Computed values

Within DFT-r2SCAN, La2GaAlO6 (space group C2/m) is found to have an E_f of -3.29 eV/atom.

Within r²SCAN+rVV10, BiBO3 (space group C2) is found to have an E_f of -2.02 eV/atom.

Within r²SCAN+rVV10, Tl2CuTaSe4 (space group Fddd) is found to have an E_f of -0.62 eV/atom.

Within DFT-r2SCAN, Y2ThSi3 (space group Cmcm) is found to have an E_f of -0.81 eV/atom.

Within DFT-r2SCAN, SrYbAg2Sb2 (space group P3m1) (spin polarisation off) is found to have an E_f of -0.82 eV/atom.

TiO2 (space group Pmmn) (spin polarisation off) was studied in DFT-r2SCAN, where its E_f equals -3.25 eV/atom. As measured, TiO2 (P42/mnm) has a formation enthalpy of -943.9 kJ/mol, or -3.261 eV/atom (298 K, CODATA review of thermochemical data).

CsCrCl3 (space group Pm-3m) was studied in DFT-PBE, where its E_f equals -1.43 eV/atom.

Within DFT-r2SCAN, In2NbS2 (space group R3m) is found to have an E_f of -0.84 eV/atom.

Within r²SCAN+U, Fe2WO6 (space group Fdd2) is found to have an E_f of -1.77 eV/atom.

Ga2ZrF6 (space group Pnnm) was studied in DFT-PBE, where its E_f equals -2.80 eV/atom.

Within DFT (LDA), BiHgS2Cl (space group P21/m) is found to have an E_f of -0.48 eV/atom.

Within r²SCAN+U, Li4CoO5 (space group P63/mmc) is found to have an E_f of -1.59 eV/atom.

Within r²SCAN+rVV10, CBr4 (space group I-42m) is found to have an E_f of 0.21 eV/atom.

Within DFT-r2SCAN, La3Sn3Ge2 (space group Cmcm) is found to have an E_f of -0.76 eV/atom.

Within DFT-r2SCAN, Mn5FeIr4 (space group I41md) is found to have an E_f of -0.37 eV/atom.

Within DFT-r2SCAN, NiCo2S4 (space group Fd-3m) is found to have an E_f of -0.54 eV/atom.

Within DFT-r2SCAN, MgZnSi2O6 (space group C2/c) is found to have an E_f of -2.77 eV/atom.

AcTh2Pt3Sn3 (space group P63/mcm) was studied in DFT-r2SCAN, where its E_f equals -0.99 eV/atom.

CaAuP (space group P63/mmc) was studied in DFT-r2SCAN, where its E_f equals -1.00 eV/atom.

Within r²SCAN+rVV10, Ti2Ta3HgF2 (space group C2/m) is found to have an E_f of -1.17 eV/atom.

Within DFT-r2SCAN, Cr2NbN3 (space group Immm) is found to have an E_f of -0.91 eV/atom.

Gd2Be2O5 (space group Cc) was studied in DFT-PBE, where its E_f equals -3.06 eV/atom.

CsNO3 (space group R-3m) (no spin) was studied in r²SCAN+rVV10, where its E_f equals -1.09 eV/atom. In experiments on CsNO3 (hexagonal, P31), the formation enthalpy is -495 kJ/mol.

K2W3Mo3S6 (space group P-6) was studied in DFT-r2SCAN, where its E_f equals -0.83 eV/atom.

CaZr(BO3)2 (space group R-3c) was studied in DFT-r2SCAN, where its E_f equals -3.16 eV/atom.

CsNa2MnO4 (space group I-42m) was studied in r²SCAN+U, where its E_f equals -1.77 eV/atom.

Within r²SCAN+rVV10, Gd2Y3P4 (space group P-3m1) is found to have an E_f of -1.65 eV/atom.

Within DFT-PBE, CdPd3O4 (space group Pm-3n) is found to have an E_f of -0.58 eV/atom.

KAuTe (space group P63/mmc) was studied in HSEsol, where its E_f equals -0.72 eV/atom.

Within r²SCAN+D4, SbBr2F (space group Cm) is found to have an E_f of -1.26 eV/atom.

Within r²SCAN+rVV10, tetragonal PbSnF4 is found to have an E_f of -2.53 eV/atom.

HgTe (space group Cmce) was studied in r²SCAN+rVV10, where its E_f equals -0.09 eV/atom. When HgTe (F-43m) is measured, the formation enthalpy is -33.89 kJ/mol.